First-principles data

We ran DFT-PBEsol on the (100) surface plane of Al1 Ru1 Zr1 (#63) (8.2 Å slab) and found that its calculated band gap is 0.00 eV.
We ran HSE12s on Bi3 In1 Se6 (#36) and found that its calculated band gap is 1.39 eV. As measured, Bi1.5In0.5Se3 (alloy, R-3m) has a band gap of 0.6 eV (film, optical).
We ran DFT-HSE06 on Zn2HfO4 (C2/m) and found that its calculated band gap is 4.57 eV.
We ran DFT-HSE06 on Ti3AuAl2 (Cmmm) and found that its calculated band gap is 0.00 eV.
When Zn5Se3Te2 (R3m) is calculated with HSEsol, the calculated band gap is 1.25 eV.
When Bi1 Ca2 F1 (#14) is calculated with HISS, the calculated band gap is 1.75 eV.
We ran DFT (LDA) on Heusler Rh2CuSn (Fm-3m) and found that its calculated band gap is 0.00 eV.
When Cu2 Mg1 S2 Si1 Te2 (#42) is calculated with LAK, the calculated band gap is 1.13 eV.
We ran DFT-HSE06 on Co1 Ni2 Pd1 Pt2 (#119) and found that its calculated band gap is 0.00 eV.
When CoRuPt2Ni3 (Imm2) is calculated with DFT-HSE06 (remark: doubtful: the cell isn't fully relaxed), the calculated band gap is 0.00 eV.
We ran SCAN+rVV10 on C3 Hf6 O2 (#12) and found that its calculated band gap is 0.00 eV.
When the (110) surface of TiNb2Mo (F-43m) (6.8 Å film) is calculated with DFT-r2SCAN, the calculated band gap is 0.00 eV.